- alpha-AlAgO₂, point defect Y(Ag), dopant: Y, 14.3%: DFT-HSE06 calculated widest gap in the density of states around E_F 2.248 eV, calculated HOMO-LUMO energy gap ΔE_HL 0.479 eV [measured: undoped AlAgO2 (3-layer polytype, R-3m): band gap = 3.2 eV (powder, diffuse reflectance)]